Calculated properties

[DFT-r2SCAN] Pd3In (Pm-3m), Pt substituting for In, 25% Pt: length of lattice vector a = 3.981 angstrom, average distance from the impurity site to the 12 nearest atoms = 2.797 angstrom, atomic volume change ΔΩ/Ω_0 = -1.802 %
[DFT-r2SCAN] Ag2CdGeS4 (Pmn21), Cl substituting for S (site 1 of 3), 1 in 16: length of lattice vector a = 7.787 angstrom, b = 7.169 angstrom, lattice parameter c = 6.686 angstrom, average distance from the impurity site to the 4 nearest atoms = 2.732 angstrom, atomic volume change ΔΩ/Ω_0 = 1.451 %
[DFT-PBEsol] Mn2CoNi (I-4m2, no. 119) (remark: doubtful): length of lattice vector a = 3.482 angstrom, lattice parameter c = 7.067 angstrom, density ρ = 8.818 g/cc, average nearest-neighbor distance = 2.462 angstrom, shortest interatomic distance d_min = 2.462 angstrom
[DFT-PBEsol] scandium monosulfide (P63/mmc, no. 194), Ti incorporated on the Sc sublattice (Ti_Sc), 1/18 substitution: length of lattice vector a = 3.529 angstrom, lattice parameter c = 6.373 angstrom, average distance from the impurity site to the 6 nearest atoms = 2.540 angstrom, atomic volume change ΔΩ/Ω_0 = -1.021 %
[DFT-r2SCAN] V4Rh4Co (I4/mmm, no. 139), Au incorporated on the Rh sublattice (Au_Rh), 1/12 substitution: length of lattice vector a = 8.073 angstrom, lattice parameter c = 3.650 angstrom, average distance from the impurity site to the 12 nearest atoms = 2.683 angstrom, atomic volume change ΔΩ/Ω_0 = 0.896 %
[DFT-r2SCAN] CaGa4 (I4/mmm, no. 139), La incorporated on the Ca sublattice (La_Ca), 1/9 substitution: length of lattice vector a = 4.336 angstrom, average distance from the impurity site to the 16 nearest atoms = 3.373 angstrom, atomic volume change ΔΩ/Ω_0 = 0.366 %
[DFT-r2SCAN] HfAuAg (P4/nmm, no. 129), Ga incorporated on the Au sublattice (Ga_Au), 1/8 substitution: length of lattice vector a = 3.438 angstrom, lattice parameter c = 9.454 angstrom, average distance from the impurity site to the 14 nearest atoms = 3.071 angstrom, atomic volume change ΔΩ/Ω_0 = -0.342 %
[DFT-r2SCAN] Sr6PdZn (P-31c, no. 163): length of lattice vector a = 7.610 angstrom, lattice parameter c = 14.56 angstrom
[DFT-r2SCAN] ordered Mg0.25Hg0.75Te (I-42m, no. 121), Sb incorporated on the Te sublattice (Sb_Te), 1/16 substitution: length of lattice vector a = 6.508 angstrom, lattice parameter c = 13.20 angstrom, average distance from the impurity site to the 4 nearest atoms = 2.749 angstrom, atomic volume change ΔΩ/Ω_0 = -0.295 %
[DFT-r2SCAN] Ba2Au3Si (Pmm2, no. 25), Zn incorporated on the Au sublattice (Zn_Au) (next to 2 Si), 1/12 substitution: length of lattice vector a = 4.591 angstrom, b = 4.543 angstrom, lattice parameter c = 8.012 angstrom, average distance from the impurity site to the 2 nearest atoms = 2.446 angstrom, atomic volume change ΔΩ/Ω_0 = -0.158 %
[DFT-PBEsol] Ir3Co (C2/m, no. 12), Au incorporated on the Ir sublattice (Au_Ir) (next to 3 Co and 9 Ir), 1/27 substitution: length of lattice vector a = 4.645 angstrom, b = 2.681 angstrom, lattice parameter c = 8.715 angstrom, average distance from the impurity site to the 12 nearest atoms = 2.713 angstrom, atomic volume change ΔΩ/Ω_0 = 0.593 %
[DFT-HSE06] K2Na2ThO4 (C2/m, no. 12): length of lattice vector a = 12.69 angstrom, b = 3.717 angstrom, lattice parameter c = 8.905 angstrom, density ρ = 4.160 g/cc, average nearest-neighbor distance = 2.395 angstrom, lattice angle β of the conventional cell = 127.0 degrees
[DFT-r2SCAN] paramontroseite vanadium dioxide: length of lattice vector a = 9.289 angstrom, b = 2.835 angstrom, lattice parameter c = 4.807 angstrom; vs measured: a = 9.446 Å (quoted from Muller and Joubert, on the paper's own axes)
[DFT-r2SCAN] WAlO4 (Cmmm, no. 65), Si incorporated on the O sublattice (Si_O) (next to 1 Al and 2 W), dopant: Si, 12.5%: length of lattice vector a = 6.330 angstrom, b = 7.635 angstrom, lattice parameter c = 2.901 angstrom, average distance from the impurity site to the 3 nearest atoms = 2.380 angstrom, atomic volume change ΔΩ/Ω_0 = 18.06 %
[DFT-r2SCAN] Ga4Al2N3P3 (R3), As substituting for N, 1 in 6: length of lattice vector a = 6.168 angstrom, lattice parameter c = 17.68 angstrom, average distance from the impurity site to the 4 nearest atoms = 2.438 angstrom, atomic volume change ΔΩ/Ω_0 = 5.688 %
[DFT-r2SCAN] MgTi2Nb (P4/mmm), Zr substituting for Ti, 1 in 16: length of lattice vector a = 3.322 angstrom, lattice parameter c = 6.816 angstrom, average distance from the impurity site to the 13 nearest atoms = 3.088 angstrom, atomic volume change ΔΩ/Ω_0 = 1.000 %